Q: What does r2SCAN and r2SCAN+rVV10 give for MgZn4Te5 (space group P3m1)?
A: The electronic dielectric constant is 7.07, the ε_ion is 2.44, the optical refractive index is 2.66, the linear birefringence is 0.011, the optical reflectivity at photon energies below Eg is 0.205 and the electronic polarizability volume is 46.5 Å³ per formula unit.

Q: What does r2SCAN+rVV10 give for monoclinic Rb6H5Cl (space group #12)?
A: The average second-order on-site IFC of Rb atoms is 27 N/m, the average second-order on-site IFC of H atoms is 19 N/m and the average second-order on-site IFC of Cl atoms is 41 N/m.

Q: What does r2SCAN meta-GGA give for orthorhombic NaClO4 (space group Cmcm)?
A: The average second-order on-site IFC of Na atoms is 35 N/m, the average second-order on-site IFC of Cl atoms is 1354 N/m and the average second-order on-site IFC of O atoms is 355 N/m.

Task: estimate the r2SCAN and HSE06 result for trigonal Zn3MnS4 (space group #156).
Answer: electronic dielectric constant 5.12, ε_ion 2.95, optical refractive index 2.26, linear birefringence 0.012, optical reflectivity at photon energies below Eg 0.150 and electronic polarizability volume 22.1 Å³ per formula unit

Q: What does r2SCAN meta-GGA give for tetragonal LuU4O4S5 (space group #139)?
A: The shortest U–O distance is 2.30 Å, the shortest Lu–S distance is 2.63 Å and the shortest U–S distance is 2.91 Å.

Task: estimate the r2SCAN with spin–orbit coupling result for electrons in the conduction band of cubic tin(IV) sulfide (SnS2) (space group #227).
Answer: maximum power factor divided by relaxation time at room temperature 8.8 ×10¹⁰ W/(m K² s), maximum power factor divided by relaxation time at 600 K 24 ×10¹⁰ W/(m K² s) and maximum power factor divided by relaxation time at 900 K 41 ×10¹⁰ W/(m K² s)

Task: estimate the r2SCAN+U+rVV10 result for hexagonal rubidium nickel tribromide (RbNiBr3) (space group #194).
Answer: cell volume per atom 28 Å³ per atom
Measurements on it find a volume of 28.40 Å³/atom (diffraction).

Task: estimate the r2SCAN+rVV10 result for tetragonal PrTeCl (space group #129).
Answer: cell volume per atom 28 Å³ per atom